First-principles data

r2SCAN+rVV10 gives HgSnSe2 (space group #156) a volume per atom of 28.3 Å³ per atom.

HSE06+D3 predicts that Mo2CCl2 (space group #164) has a volume per atom of 15.8 Å³ per atom.

r2SCAN+U predicts that Ba4SrFeOs2O12 (space group #12) has a volume per atom of 15.4 Å³ per atom.

r²SCAN predicts that Re2IrAl2 (space group #139) has a volume per atom of 13.8 Å³ per atom.

r2SCAN+rVV10 gives Mg2InSbTe2 (space group #186) a volume per atom of 34.0 Å³ per atom.

HSE06+D3 gives B2F4 (space group P21/c) a volume per atom of 14.0 Å³ per atom. As measured, B2F4 (P21/c) has a volume of 14.07 Å³/atom (diffraction).

r²SCAN gives WRe2N (space group P-3m1) a volume per atom of 12.5 Å³ per atom.

r²SCAN gives Tm3O4F (space group C2/c) a volume per atom of 13.4 Å³ per atom.

r²SCAN gives LuRe3B2 (space group #191) a volume per atom of 13.6 Å³ per atom.

r2SCAN+rVV10 predicts that Te3Se (space group P3121) has a volume per atom of 32.6 Å³ per atom.

r²SCAN predicts that Tb3Al (space group #194) has a volume per atom of 26.8 Å³ per atom.

r2SCAN+rVV10 predicts that Li2MgSe2 (space group #160) has a volume per atom of 19.6 Å³ per atom.